cubic MoPbO$_{3}$ by DFT-r2SCAN -> theoretical density 9.04 g/cm^3, energy above the lowest-energy combination of other phases 109 meV per atom, cohesive energy of the solid 5.10 eV/atom, density of states at the Fermi level 0.31 per eV per atom
ScKI3 in P6_3/mmc, #194 by r²SCAN+rVV10 -> cell volume per atom 37.9 Å^3/atom
CuNa$_{2}$As in Cmcm by DFT-HSE06 -> calculated E$_{g}$^dir 1.39 eV
InYTe$_{2}$ in R-3m by DFT-HSE06 -> calculated band-gap energy 0.28 eV
GaTlTe$_{2}$ in I4/mcm by r²SCAN+rVV10 -> lowest Γ-point optical vibrational wavenumber 22 cm⁻¹, maximum phonon frequency ω$_{max}$ at Γ (with NAC) 227 cm⁻¹
Ga$_{7}$Pt$_{2}$Si in P-4m2 by DFT-r2SCAN -> cell volume per atom 17.6 Å^3/atom
NaNi2Ge2 in I4/mmm by DFT-PBE -> cell volume per atom 16.6 Å^3/atom
CrNaSe$_{2}$ in R-3m by DFT-r2SCAN -> cell volume per atom 20.7 Å^3/atom [expt.: volume 20.50 Å³/atom (300 K, diffraction)]
BaGe$_{2}$F in P4/nmm by r²SCAN+rVV10 -> solar absorptance α$_{s}$ (flat surface) 53 %, quasi-static Q$_{LSPR}$ (−ε$_{1}$/ε$_{2}$) at 633 nm 0.00, spectral reflectance at 633 nm 34 %
Na$_{3}$Dy$_{2}$B$_{3}$O$_{9}$ in C2 by r²SCAN, for one domain at 0 K -> absolute value of the piezoelectric charge constant d$_{33}$ along the c axis 0.0 pC/N
ScTiCuBe3 in R3m by DFT-r2SCAN -> net spin moment 0.00 μB per atom
K4H3Cl in Pm-3m by DFT-HSE06 -> calculated E$_{g}$^dir 4.39 eV